Rb2PtCl6 (Fm-3m): theory against experiment

### Density
| source | value | notes |
|---|---|---|
| r2SCAN+rVV10 | 4.06 g/cm³ | calculated |
| measured | 3.94 g/cm³ | 290.65 K |
| measured | 3.86 g/cm³ | - |

### Formation energy
| source | value | notes |
|---|---|---|
| r2SCAN+rVV10 | -1.555 eV/atom | calculated |
| measured | -1245.6 kJ/mol, or -1.4344 eV/atom | formation enthalpy, 298 K |

### Volume
| source | value | notes |
|---|---|---|
| r2SCAN+rVV10 | 26.33 Å³/atom | calculated |
| measured | 26.81 Å³/atom | diffraction |
| measured | 26.82 Å³/atom | diffraction |